Computed values

compound	symmetry	case	functional	calculated widest gap near the Fermi level [eV]	calculated gap between filled and empty levels [eV]	experiment
NaI	Fm-3m	neutral Na vacancy, 32-atom cell	mBJ	5.569	0.000	undoped NaI (Fm-3m): band gap 5.9 eV (at an uncertain temperature)